At the HSE06 level, rhombohedral CsScSe2 [No. 166] shows a cell volume per atom of 29.2 Å3/atom.
In experiments on NiTiO3 (R-3), the volume is 10.08 Å³/atom (diffraction). According to r²SCAN, ilmenite NiTiO3 has a cell volume per atom of 10.0 Å3/atom.
According to r²SCAN+rVV10, triclinic Au2SiS3 [No. 2] has a cell volume per atom of 24.8 Å3/atom.
According to r²SCAN+rVV10, hexagonal Ba3PoS2 [No. 194] has a cell volume per atom of 36.7 Å3/atom.